Q: What does PBE give for C11b NbSi2 (I4/mmm) (+1% biaxial strain in the (001) plane) (remark: without LO-TO splitting)?
A: The maximum zone-center phonon frequency (no LO-TO splitting) is 336 cm^-1.

Task: estimate the LDA result for Ge$_{5}$SiN$_{8}$ (I$\bar{4}$, no. 82).
Answer: theoretical energy band gap 2.41 eV

Q: What does r2SCAN give for MnCd$_{3}$O$_{4}$ (Pm$\bar{3}$m, no. 221)?
A: The net spin moment is 0.00 μB per atom.

Q: What does PBEsol give for AlBiTi$_{2}$O$_{6}$ (P4/mmm, no. 123) (at 10 GPa)?
A: The D(E) averaged from about 0.2 eV below to about 0.2 eV above E$_{F}$ is 0.130 states/eV per atom.

Task: estimate the PBE result for Hf3AlN (Cmcm) (+2.25% biaxial strain in the (001) plane).
Answer: d$_{max}$ from N to its first coordination shell 2.276 Å and out-of-plane strain normal to (001) -1.571 %

Task: estimate the r2SCAN result for Pb2ZrTaO6 (P4/mmm) (-1.5% biaxial strain in the (001) plane).
Answer: out-of-plane strain normal to (001) 1.000 %

Q: What does HSE06@PBE give for LaPbBaPO$_{6}$ (F$\bar{4}$3m, no. 216) ((001) plane strained biaxially by +2%)?
A: The theoretical min. direct gap is 4.365 eV.

Q: What does r2SCAN give for RuSc$_{3}$C$_{4}$ (Immm, no. 71)?
A: The formation energy from the elements is -0.66 eV/atom.

Task: estimate the r2SCAN+rVV10 result for Mo4S2SeTe5 (Pm) (remark: doubtful: it includes the strain energy of another functional's geometry).
Answer: formation energy from the elements -0.51 eV/atom

Q: What does GFN1-xTB (tight binding) give for rutile TiO$_{2}$ (P4$_{2}$/mnm, no. 136) ((001) plane strained biaxially by -2%)?
A: The strain-induced change in total energy is 6.008 meV atom⁻¹ and the average in-plane stress (tensile positive) is -5.429 GPa.

Q: What does PBEsol give for MnRu2Al (I4/mmm) (-3% biaxial strain in the (001) plane, other dimensions held)?
A: The average nearest-neighbour interatomic distance is 2.504 Å, the shortest Al–neighbor distance in the first coordination shell is 2.504 Å and the d$_{max}$ from Al to its first coordination shell is 2.504 Å.

Task: estimate the PBE result for zinc-blende CdS (F-43m) (+1% uniaxial strain along [111]) (remark: without LO-TO splitting).
Answer: maximum zone-center phonon frequency (no LO-TO splitting) 216 cm^-1
In the lab, CdS (F-43m) shows a highest zone-centre phonon of 246 cm⁻¹ (film, 4.1 nm, 100 K, in situ resonant Raman).